Computed values

At the r2SCAN meta-GGA level, Be2SnGeAs4 (I-4) (remark: without LO-TO splitting) shows a maximum zone-center phonon frequency (no LO-TO splitting) of 540 cm^-1.

At the r2SCAN meta-GGA level, SrLuSb (I4/mmm) shows a calculated E_gap of 0.00 eV.

At the r2SCAN meta-GGA level, Ba4Ge3O10 (I4/mmm) shows a formation energy from the elements of -2.41 eV/atom.

According to GAM, Cs4BeAs2 (R-3m) has a calculated E_gap of 0.62 eV.

At the PET-MAD-S 1.6 (machine-learned potential) level, MgZnIn2F6 (Fm-3m) shows a formation energy from the elements of -2.62 eV/atom.

At the GGA-PBEsol level, Zr3InN (Pm-3m) (remark: without LO-TO splitting) shows a maximum zone-center phonon frequency (no LO-TO splitting) of 517 cm^-1.

At the MACE-MPA-0 (machine-learned potential) level, Mo4CoSi (I422) (remark: without LO-TO splitting) shows a maximum zone-center phonon frequency (no LO-TO splitting) of 375 cm^-1.

According to r2SCAN meta-GGA, LiBiSSe (R3m) has a ρ_calc of 5.954 g/cm3, an average nearest-neighbor distance ⟨d_NN⟩ of 2.784 angstrom, a lattice parameter a of 4.033 angstrom, a c-axis lattice parameter of 19.43 angstrom and an average of the 6 shortest interatomic distances from the Li site of 2.791 angstrom.

At the r2SCAN meta-GGA level, VWNbRu (F-43m) shows a Poisson's ratio (Hill) of 0.301, a speed of sound (longitudinal, polycrystalline) of 5.902 km/s, an aggregate shear-wave velocity V_S of 3.147 km/s and a Debye temperature from elastic constants of 423.7 K.

According to r2SCAN meta-GGA, Mg2SiTe2Se2 (Fmm2) has an ε_∞ (isotropic average) of 5.202 and a directionally averaged long-wavelength refractive index of 2.281.

At the r2SCAN meta-GGA level, Fe2Mn5CoAl4 (I4mm) shows a ρ_calc of 5.813 g/cm3, an average nearest-neighbor distance ⟨d_NN⟩ of 2.541 angstrom, a lattice parameter a of 4.204 angstrom, a c-axis lattice parameter of 17.88 angstrom, an average distance d_avg from Co to the 8 nearest atoms of 2.511 angstrom and an average distance d_avg from Mn to the 8 nearest atoms of 2.592 angstrom.

According to r2SCAN meta-GGA, Sc6Co3InGa2 (Cmmm) (remark: doubtful) has a bulk modulus B of 89 GPa.

According to HSE06 hybrid DFT, Mg2LaHgP3 (P63/mmc) (+1.2% [11-20] uniaxial strain) has a calculated lowest direct bandgap of 0.513 eV, a strain energy of 1.487 meV atom⁻¹ and a uniaxial stress (tension positive) of 1.694 GPa.

At the MACE-MPA-0+D3(BJ) (machine-learned potential) level, Zn5OSe4 (I-4m2) shows a shear modulus (VRH average) of 25.08 GPa, an aggregate Young's modulus Y (VRH) of 67.31 GPa, a C11 of 115.1 GPa, a C12 of 39.83 GPa, a C13 of 61.03 GPa and a C33 of 84.94 GPa.

At the PBEsol+D3(BJ) level, Ga2AlP2As (P3m1) (+3.6% biaxial strain in the (0001) plane) shows a strain energy of 29.37 meV atom⁻¹ and a mean biaxial stress (tension positive) of 5.939 GPa.

According to GGA-PBEsol, CaRu2S2O4 (C2) (remark: doubtful) has a formation energy from the elements of -1.12 eV/atom.

According to Stillinger-Weber (force field), cadmium telluride has a volume per atom of 34.0 Å3/atom. Experimentally, it has a volume of 34.01 Å³/atom (diffraction).

At the MACE-MPA-0 (machine-learned potential) level, ordered NbAs0.125P0.875 (Cmm2) (under biaxial strain of +1.6% in the (010) plane) shows a wavenumber of the lowest-lying optical phonon at the Brillouin zone centre (negative if imaginary) of 79.20 cm^-1.

According to r2SCAN meta-GGA, CrRu2Ga (Fm-3m) (cell parameters taken from CrMn2Ga) (remark: doubtful) has a mean density of states in a window of roughly ±0.2 eV centred on E_F of 1.216 states/eV per atom, an average Fermi velocity of 2.147 10⁵ m/s, a spin polarization near the Fermi level of 64.36 % and a largest local magnetic moment (spin contribution) of 2.735 Bohr magnetons.

At the HSE06 hybrid DFT level, Cu4AgIn (C2/m) (on the lattice of Au4AgIn) shows a calculated E_gap of 0.00 eV.

At the Hartree-Fock level, In2Al2SbAs3 (Cm) shows a calculated E_gap of 6.31 eV.

At the GGA-PBEsol level, aluminum nitride (P42/mnm) (-3% [110] uniaxial strain) shows a calculated E_gap of 3.75 eV. In experiments on unstrained AlN (wurtzite, P63mc), the band gap is 6.2 eV (298 K).

According to HSE06 hybrid DFT, La3CuNi (Cmcm) (remark: doubtful: the cell and its end members may not have kept one structure) has a ΔH_mix relative to La3Cu2 (I4/mmm) and La3Ni2 (I4/mmm) of 7.614 meV atom⁻¹.

According to DD-r2SCANH, MgH4O2Cl2 (C2/m) has a calculated E_gap of 9.21 eV.